Computed values

| formula | symmetry | case | experiment | theory | theoretical energy band gap [eV] |
|---|---|---|---|---|---|
| NiFeTiSi₂ | I4̄m2 | - | - | r2SCAN | 0.00 |
| BiMgK | P4/nmm | - | band gap = 0.02 eV (single crystal, 5.2 K, scanning tunnelling spectroscopy) | r2SCAN | 0.96 |
| LiO8 | F222 | - | - | r2SCAN | 0.00 |
| Bi₂InO₄Br | P4/mmm | - | - | r²SCANh | 2.59 |
| Hg₂SnTeSSe | P2₁ | - | - | HSE06 | 1.47 |
| Sb₃Ga₂N₄As | R3m | - | - | HSE12s | 0.00 |
| AuIr₂Y₃ | P4/mmm | - | - | r2SCAN | 0.00 |
| Mo₄W₃Ta₂ | P3̄m1 | - | - | HSE06 | 0.00 |
| GaAlRh₂Y | Fmm2 | - | - | HSE06 | 0.00 |
| ordered Al₂Sb₀.₅As₀.₅Bi | I4̄ | on the lattice of Ga4SbAsBi2 | - | HSE06 | 1.13 |
| PdZrSi | Pnma | - | - | HSE03 | 0.00 |
| AlAsSiS | P3m1 | - | - | DD-RSH-CAM | 2.18 |
| roquesite (copper indium sulfide) | - | - | band gap = 1.53 eV (bulk) | B3LYP | 1.43 |
| Al₂GaBP₄ | Pmm2 | at 4.5 GPa | - | HSE06 | 1.57 |
| Zn₃BeSe₂Te₂ | Pmm2 | - | - | HSE06 | 2.35 |
| ordered In₀.₅Al₀.₂₅Ga₀.₂₅Se | P1 | - | - | GW (G0W0 from HSE06) | 1.93 |
| Al₆P₅As | C222 | +2.4% uniaxial strain along [010] | - | HSE06 | 2.12 |
| Zn₃BeMg₂Te₆ | P3m1 | - | - | MN15 | 3.51 |
| ZnAlAsSe | R3m | - | - | HSE06 | 2.44 |
| ZnMg₃N | Pm3̄m | - | - | PBEsol+D3(BJ) | 0.00 |
| BiWO₄ | Pnc2 | - | - | HSE06 | 0.00 |
| BiSbO3 | Pna21 | - | - | HSE06 | 3.42 |
| VCa₂AsO₇ | Cm | +1% uniaxial strain along [100] | - | r2SCAN | 3.96 |
| NaNO₃ (sodium nitrate) | R32 | - | - | DSH | 8.75 |